Calculated properties

Q: What does r2SCAN meta-GGA give for MnNb₂Ta₂ (Fmmm)?
A: The electronic density of states near the Fermi level (within about 0.4 eV) is 0.835 states/eV per atom.

Q: What does rVV10 give for CuMg₂I₆ (C2/m)?
A: The electronic density of states near the Fermi level (within about 0.2 eV) is 0.693 states/eV per atom.

Q: What does HISS+SOC give for ZnCu₂GeS₃Te (Cm)?
A: The incompressibility is 72 GPa.

Task: estimate the evGW0@r2SCAN result for K2TlInO4 (P2/m).
Answer: calculated minimum direct energy gap 2.946 eV

Q: What does optB88-vdW give for NbIr3Si4 (R3)?
A: The electronic density of states near the Fermi level (within about 0.2 eV) is 0.425 states/eV per atom.

Q: What does HISS+SOC give for InAgPdBa (R3m)?
A: The electronic density of states near the Fermi level (within about 0.2 eV) is 0.419 states/eV per atom and the mean Fermi speed is 7.215 10⁵ m/s.

Q: What does HSE06 hybrid DFT give for GaSc₃O (Pm-3m) (remark: doubtful: it includes the strain energy of another functional's geometry)?
A: The enthalpy of formation is -1.57 eV per atom.

Q: What does HISS give for Co₂RhTi (P4/mmm)?
A: The atomic volume is 11.8 Å³/atom.

Q: What does DFT-LDA give for ordered Zr₂Si₀.₇₅Ge₀.₂₅ (P422)?
A: The electronic density of states near the Fermi level (within about 0.4 eV) is 0.603 states/eV per atom.

Task: estimate the r2SCAN+SOC result for MgSi (Pnma).
Answer: electronic density of states near the Fermi level (within about 0.4 eV) 0.259 states/eV per atom

Q: What does LC-ωPBE give for antifluorite Li₂Te (Fm-3m)?
A: The atomic volume is 22.2 Å³/atom.
Experimentally, it has a volume of 22.93 Å³/atom (diffraction).

Task: estimate the r2SCAN meta-GGA result for zircon-type HfSiO₄ ((001) biaxial strain, ε∥ = +3%, ε⊥ = 0).
Answer: ε(0) 13.3
Experimentally, unstrained HfSiO4 (I41/amd) has a static permittivity of 9.71 (powder, LCR meter at 1 MHz).

Task: estimate the r2SCAN meta-GGA result for ordered InAs₀.₇₅P₀.₂₅ (Cm).
Answer: density 5.341 g/cm^3, mean nearest-neighbour distance 2.604 Å, cell parameter a 15.88 Å, length of lattice vector b 4.277 Å, cell length c 7.400 Å and lattice parameter β (conventional cell) 117.8 degrees

Task: estimate the HSE06 hybrid DFT result for LiNiBa₂ (R3m) (remark: without LO-TO splitting).
Answer: highest optical phonon frequency at Γ 304 cm-1

Task: estimate the SCAN+rVV10 result for HfCuSn (P63mc) (-2% uniaxial strain along [1-100]).
Answer: electronic density of states near the Fermi level (within about 0.2 eV) 0.361 states/eV per atom

Q: What does r2SCAN meta-GGA give for ZrCu₂P₂ (P-3m1) ([0001] axis strained uniaxially by +3%)?
A: The cell parameter a is 3.773 Å, the cell length c is 6.343 Å, the density is 5.951 g/cm^3, the mean nearest-neighbour distance is 2.377 Å, the shortest P–neighbor distance in the first coordination shell is 2.297 Å and the longest P bond length in the first coordination shell is 2.699 Å.